First-principles data

| crystal | symmetry | system | functional | remark | result | experiment |
|---|---|---|---|---|---|---|
| (1 1 1) NaBi2Sb3O11 surface | Pn-3 | - | r²SCAN | - | surface energy 1.28 J/m² | - |
| SrRh2O4 | P2/c | - | HSE06 | - | calculated least direct gap 3.32 eV | - |
| YInAl | P63/mmc | - | r²SCAN | - | shear modulus 47 GPa; Young's modulus 115 GPa | - |
| SnSe2 | P-3m1 | - | HSE06 | - | volume 29.3 Å³ per atom | volume = 25.73 Å³/atom (diffraction) |
| CaScB3O7 | P21 | temperature: 300 | Boltzmann equation in the hybrid HSE06 | - | mean lattice thermal conductivity at 300 K by the Boltzmann equation in HSE06 11.36 W/(m K); lattice thermal conductivity in its worst direction at 300 K by the Boltzmann equation in HSE06 10.67 W/(m K); ratio of the best direction's lattice thermal conductivity to the worst's at 300 K by the Boltzmann equation in HSE06 1.12; mean width of the phonons, as a share of their frequency, at 300 K by the Boltzmann equation in HSE06 1.09 %; share of the lattice thermal conductivity that is tunnelling between modes at 300 K by the Boltzmann equation in HSE06 5.14 % | - |
| W3Si2 | I4/mmm | - | r²SCAN | - | density 14.01 g/cm³; energy above competing phases 33 meV/atom; cohesive energy 6.81 eV/atom; states at Fermi level 0.38 per eV per atom | - |
| Be2PoTe | I-42d | temperature: 300 | r2SCAN+rVV10 | - | lattice thermal conductivity along c at 300 K by the Boltzmann equation in r2SCAN 29.26 W/(m K) | - |
| Ir4GeSi3 | Pm | (010) surface | r²SCAN | - | surface energy 1.95 J/m² | - |
| CaBi2Ta2O9 | C2/m | - | r2SCAN+rVV10 | - | volume 13.4 Å³ per atom | CaBi2Ta2O9 (Cmc21): volume = 13.21 Å³/atom (diffraction) |
| Gd8W9Mo3O48 | R3 | - | HSE06 | the magnetic order is undecided | largest atomic moment 6.87 μB; magnetisation 0.00 T | - |
| Sc2HfAu6 | I4/mmm | - | phonons alone in PBEsol, at 300 K | - | mean free path of electrons at 300 K 12.0 nm | - |
| Nb3ZnN | Cmcm | - | r²SCAN | - | energy of formation -0.67 eV per atom | - |
| Zn2AuAlTe4 | Pmn21 | - | r2SCAN+rVV10 | - | net moment 0.00 μB per atom | - |
| Sn2As5 | C2/m | - | r²SCAN | - | volume 27.5 Å³ per atom | - |
| CdSnIrO6 | P312 | - | r²SCAN | - | energy of formation -1.17 eV per atom | - |
| NaAu3Ga4S8 | P2 | - | r2SCANh | - | energy of formation -0.65 eV per atom | - |
| Ti4VC5 | I4/m | - | r²SCAN | - | phonon-limited resistivity at 300 K along the best direction in r2SCAN 24.53 μΩ cm; ratio of the highest to the lowest resistivity by direction in r2SCAN 1.18; phonon-limited resistivity at 77 K by Ziman's formula in r2SCAN 1.68 μΩ cm; rise of the phonon-limited resistivity with temperature at 300 K 0.481 % per K; Drude lifetime of the electrons at 300 K in r2SCAN 10.5 fs; plasma energy in r2SCAN 4.25 eV | - |
| PdS2 | P-3m1 | - | HSE06+D3 | - | density 5.83 g/cm³ | PdS2 (Pbca): density = 4.75 g/cm³ |
| Li2AcAlS4 | P3121 | - | r²SCAN | - | net moment 0.00 μB per atom | - |
| Co3Ru | P-6m2 | - | Meep, on r2SCAN | - | wire-grid extinction ratio at 248 nm 21.4 dB; wire-grid transmittance at 248 nm 52 % | - |
| Sr4O3 | R-3m | - | r2SCAN+rVV10 | - | density 4.51 g/cm³; energy above competing phases 71 meV/atom; cohesive energy 4.87 eV/atom; states at Fermi level 0.19 per eV per atom | - |
| Te2Se | C2 | temperature: 900, bands: hse06, carriers: electrons, doping: 19 | AMSET without the carriers' screening of phonons (r2SCAN's bands fitted to HSE06's, with spin-orbit coupling) | - | share of polar phonons in the pure crystal's scattering of electrons at 900 K 66 %; rate at which polar phonons scatter electrons in the pure crystal at 900 K 53.6 per ps; Seebeck coefficient with 10¹⁹ electrons per cm³ at 900 K by AMSET -351 μV/K | - |
| (10-10) SrAs surface | P-62m | - | r2SCAN+rVV10 | - | surface energy 1.02 J/m² | - |
| (0 2 3) NbMo2C2 surface | Cmcm | - | PBEsol | - | work function 4.65 eV | - |
| ZnSc2S4 | Fd-3m | - | QSGW with the vertex | - | band gap by QSGW with the vertex 2.27 eV; least direct gap by QSGW with the vertex 2.27 eV | band gap = 2.1 eV (spinel), band gap = 2.07 eV (powder, diffuse reflectance) |
| ordered Zr0.5Ti0.5O2 | Pc | - | r2SCAN+rVV10 | - | shear modulus 85 GPa; Young's modulus 224 GPa | Zr0.5Ti0.5O2 (alloy, Pbcn): Young's modulus = 161 GPa (impulse excitation on ceramics of several porosities) |
| rocksalt YN | - | - | r²SCAN | - | lattice thermal conductivity along a at 300 K by the Boltzmann equation in r2SCAN 21.22 W/(m K); lattice thermal conductivity along b at 300 K by the Boltzmann equation in r2SCAN 21.22 W/(m K); lattice thermal conductivity along c at 300 K by the Boltzmann equation in r2SCAN 21.22 W/(m K); free path beyond which half of the heat is carried at 300 K by the Boltzmann equation in r2SCAN 36.2 nm; mean lattice thermal conductivity with one isotope of each element at 300 K by the Boltzmann equation in r2SCAN 21.23 W/(m K); share of the heat-carrying phonons' scattering that is by four-phonon collisions at 300 K by the Boltzmann equation in r2SCAN 7.7 % | - |
| RbLu7Ga6Si2O24 | C2 | - | r2SCANh | - | electronic permittivity 3.22; lowest optical vibration at Γ 32 cm⁻¹; highest vibration at Γ, with the longitudinal shift 1085 cm⁻¹ | - |
| (02-21) L11 PtAg surface | R-3m | - | r²SCAN | - | surface energy 1.46 J/m² | - |
| Y3MgO | Pm-3m | - | r2SCAN with the coupling to phonons | - | Sommerfeld coefficient γ in r2SCAN, with any correction for spin-orbit coupling 6.21 mJ/(mol K²) | - |
| BaPt4Sn6P6 | R-3 | - | r²SCAN | without spin-orbit coupling | calculated band gap 0.00 eV | - |
| Sc2TcAu | P4/mmm | - | r²SCAN | - | volume 17.9 Å³ per atom | - |